Computed values

formula  symmetry  system  lab value  functional  remark  result
NaHS  R3m, rhombohedral  -  -  HSE06  -  calculated min. direct gap 4.377 eV
InGaSSe  C2/m  -  -  HSE06  -  calculated min. direct gap 2.260 eV
ZnAsS3  C2/m  -  -  rVV10  -  bulk modulus K 35 GPa
SrCuGe  P63/mmc, hexagonal  +1.6% biaxial strain in the (11-20) plane, other dimensions held  -  r2SCAN  -  softest optical mode frequency at q = 0 (negative if unstable) 64.25 cm^-1
AuIn  P63/mmc, hexagonal  -  -  PBEsol  -  softest optical mode frequency at q = 0 (negative if unstable) 61.26 cm^-1
Hf2CuGa  Amm2, orthorhombic  -  -  r2SCAN  -  atomic volume 17.7 A^3/atom
CsKCd2Cl4Br2  I4/mmm  -  -  r2SCAN  -  directionally averaged hole effective mass (harmonic mean) 0.558 m0; maximum zone-centre phonon frequency ω_max of the modelled cell 266.6 cm^-1
BeMgSi2As4  I-42m, tetragonal  on the lattice of BeMgGe2As4  -  PET-OMAD-S (machine-learned potential)  without LO-TO splitting  ω_max(Γ) 488 cm^-1
TaNb2W3  P4/mmm, tetragonal  -  -  PBEsol  -  atomic volume 16.5 A^3/atom
Au2Se  P-3m1  -  -  SevenNet-0 (machine-learned potential)  without LO-TO splitting  ω_max(Γ) 126 cm^-1
Sc4Au6CuAg  I4mm, tetragonal  -  -  r2SCAN  without LO-TO splitting  ω_max(Γ) 242 cm^-1
zincblende CdS  F-43m, cubic  +1% biaxial strain in the (111) plane  unstrained CdS (F-43m): volume = 24.81 Å³/atom (diffraction)  WC  -  atomic volume 25.1 A^3/atom
Rb2SeO2F4  I4/mmm, tetragonal  -  -  HSE06  without LO-TO splitting  ω_max(Γ) 896 cm^-1
NbMoN  P4/nmm, tetragonal  -  -  PBEsol  without LO-TO splitting  ω_max(Γ) 594 cm^-1
ZnWO4  P2/c  -2.4% uniaxial strain along [001]  -  r2SCAN  -  calculated min. direct gap 3.368 eV
CaZrGeO5  C2/c, monoclinic  -  -  r2SCAN  doubtful  directionally averaged hole effective mass (harmonic mean) 0.974 m0
O1-NiO2  P-3m1  +1.6% uniaxial strain along [1-100]  -  HSE06+D3  without LO-TO splitting  ω_max(Γ) 703 cm^-1
TaWCN  Pmn21  -  -  MACE-MPA-0 (machine-learned potential)  doubtful: it relaxed to a cell whose proportions differ from the given one's by over 8%  enthalpy of formation -0.41 eV atom⁻¹
Li2BaCaP2  P-3m1  -  -  PBEsol  without LO-TO splitting  ω_max(Γ) 419 cm^-1
RbLiI2  Immm, orthorhombic  -  -  r2SCAN  -  atomic volume 40.1 A^3/atom
Ca2CdSO6  R-3, rhombohedral  -  -  CHGNet 0.3.0+D3(BJ) (machine-learned potential)  without LO-TO splitting  ω_max(Γ) 712 cm^-1
Al2S2Se  Immm  -  -  r2SCAN  -  atomic volume 19.3 A^3/atom
Y2In2GaN5  R-3m, rhombohedral  on the lattice of Sc2In2GaN5  -  LDA (VWN)  -  calculated min. direct gap 1.770 eV
Rb2LuGaBr5Cl  P1  -  -  r2SCAN  -  enthalpy of formation -1.92 eV atom⁻¹
Co3Al  I4/mmm  -  -  SOGGA  -  N(E) within ~0.4 eV of E_F 1.181 states/eV per atom; spin polarization near the Fermi level -63.83 %; highest spin magnetic moment among all atomic sites 1.664 Bohr magnetons
Ta2FeCoCu4  Cmmm, orthorhombic  -  -  PET-OMat-S (machine-learned potential)  -  softest optical mode frequency at q = 0 (negative if unstable) -52.85 cm^-1
VRh  P2/m  -1% biaxial strain in the (001) plane  -  HSE06  without LO-TO splitting  ω_max(Γ) 308 cm^-1
sphalerite-type CdTe  -  +1% uniaxial strain along [111], other dimensions held  unstrained CdTe (F-43m): band gap = 1.5 eV (bulk)  HSE06  -  calculated min. direct gap 1.476 eV
W2MoB2  P4/mbm  -  -  HSE06  without LO-TO splitting  ω_max(Γ) 614 cm^-1
In2BiP  P-4m2, tetragonal  -  -  PET-OMAD-S (machine-learned potential)  -  transverse wave speed c_T in a polycrystalline solid 1.633 km/s; θ_D from elastic constants 173.5 K
Heusler YCu2In  Fm-3m, cubic  -  -  PBEsol  -  bulk modulus K 97 GPa
rocksalt InN  -  +4.5% shear strain between [110] and [001]  -  MACE-MPA-0 (machine-learned potential)  -  total energy per atom referenced to zero strain 8.712 meV atom⁻¹; shear stress τ 4.806 GPa